First-principles data

Q: What does evGW0@r2SCAN give for Rb4Sr4AsPBi2 [I4mm, tetragonal]?
A: The calculated E_gap is 1.70 eV.

Task: estimate the HSE06 result for Hf3TiN3 [R3m].
Answer: calculated E_gap 0.00 eV

Measurements on In3PAs2 (alloy, F-43m) find a band gap of 0.7 eV (0 K, transmission edge and photoluminescence).
Task: estimate the rMS-RPBEl result for In3PAs2 [P3m1, trigonal].
Answer: calculated E_gap 0.00 eV

Task: estimate the HISS result for GeSi5C6 [Pmm2, orthorhombic] (same cell size and shape as SnSi5C6).
Answer: calculated E_gap 2.67 eV

Task: estimate the HSEsol+SOC result for La2TaNb3Co4 [C222].
Answer: calculated E_gap 0.00 eV

Task: estimate the PBEsol+DMFT result for CdV2Te4 [C2/m, monoclinic].
Answer: calculated E_gap 0.00 eV

Measurements on Mg2SiO4 (forsterite, Pnma) find a band gap of 7.8 eV.
Q: What does DD-r2SCANH give for dimagnesium silicate [P-3m1, trigonal]?
A: The calculated E_gap is 8.99 eV.

Task: estimate the r²SCAN result for Na2CdGeSe4 [I-42m, tetragonal].
Answer: calculated E_gap 1.81 eV

Q: What does AM05 give for SrCaAu2Sb2 [Cm, monoclinic]?
A: The calculated E_gap is 0.00 eV.

Task: estimate the PBEsol result for Zn6SeSTe4 [I222, orthorhombic] (biaxially strained by -2.4% in the (010) plane).
Answer: calculated E_gap 0.23 eV

When unstrained ZnS (sphalerite, F-43m) is measured, the band gap is 3.6 eV.
Task: estimate the HSE06 result for zinc monosulfide [P3m1, trigonal] (biaxially strained by +1% in the (10-10) plane).
Answer: calculated E_gap 3.19 eV

Q: What does GW (G0W0 from r2SCAN) give for InGaAl4As6 [P3m1]?
A: The calculated E_gap is 1.56 eV.